Calculated properties

[PBEsol] FeCoPdNi [Pmmm], applied [001]–[100] shear of +2.4%: net magnetic moment = 1.38 μB/atom; vs experimental value: unstrained Fe0.25Co0.25Ni0.25Pd0.25 (alloy, Fm-3m): saturation moment per atom = 1.458 μB (50 K, isothermal magnetization curve)
[PBEsol] rutile TiO2 [P42/mnm], +0.75% biaxial strain in the (001) plane (remark: without LO-TO splitting): highest zone-center phonon frequency = 783 cm-1; vs experimental value: unstrained TiO2 (rutile, P42/mnm): highest zone-centre phonon = 826 cm⁻¹ (B2g, highest Raman-active mode)